{"compound": "MgPd2Ga", "space_group": "P4/mmm, #123", "method": "PBEsol", "formation enthalpy [eV per atom]": -0.7}
{"compound": "Ga3AlPAs3", "space_group": "Pmm2, #25", "method": "HSE06", "formation enthalpy [eV per atom]": -0.5}
{"compound": "Zn4CuGaAs", "space_group": "P4/mmm, #123", "method": "r²SCAN+SOC", "formation enthalpy [eV per atom]": 0.0}
{"compound": "Cd3Zn2Se2S2Te", "space_group": "Imm2, #44", "method": "SevenNet-l3i5 (machine-learned potential)", "formation enthalpy [eV per atom]": -0.6}
{"compound": "BaCaCdSe3", "space_group": "Cmcm", "method": "r2SCAN", "formation enthalpy [eV per atom]": -1.8}
{"compound": "Hf2VC", "space_group": "P63/mmc, #194", "method": "SCAN+rVV10", "remark": "doubtful: it includes the strain energy of another functional's geometry", "formation enthalpy [eV per atom]": -0.3}
{"compound": "AuInAg", "space_group": "R-3m, #166", "method": "LDA", "remark": "doubtful: it includes the strain energy of another functional's geometry", "formation enthalpy [eV per atom]": 0.0}
{"compound": "Ca2Rh3Mg", "space_group": "R-3m, #166", "method": "r²SCAN+D3(BJ)", "formation enthalpy [eV per atom]": -0.4}
{"compound": "TaSi2C3", "space_group": "I-4m2, #119", "method": "SevenNet-l3i5 (machine-learned potential)", "formation enthalpy [eV per atom]": -0.1}
{"compound": "ZrRu2In", "space_group": "Fm-3m, #225", "method": "rSCAN", "remark": "doubtful: it includes the strain energy of another functional's geometry", "formation enthalpy [eV per atom]": -0.5}
{"compound": "CsBrF6", "space_group": "R-3m", "method": "r2SCAN", "formation enthalpy [eV per atom]": -1.6}
{"compound": "lutetium phosphate (LuPO4)", "space_group": "P4/nbm, #125", "experimental value": "LuPO4 (I41/amd): formation enthalpy -1956 kJ/mol (powder, 298.15 K, oxide-melt solution calorimetry)", "method": "LDA", "remark": "doubtful: it includes the strain energy of another functional's geometry", "formation enthalpy [eV per atom]": -3.3}
{"compound": "GaAlWO6", "space_group": "P-31c, #163", "method": "r²SCAN+D3(BJ)", "formation enthalpy [eV per atom]": -2.5}
{"compound": "In4NAs3", "space_group": "Pmm2", "method": "PBEsol", "formation enthalpy [eV per atom]": 0.0}
{"compound": "La3In2Ga", "space_group": "P-3m1", "method": "r2SCAN", "formation enthalpy [eV per atom]": -0.6}
{"compound": "In4Al2AsPSb4", "space_group": "C2, #5", "method": "SevenNet-0+D3(BJ) (machine-learned potential)", "formation enthalpy [eV per atom]": -0.1}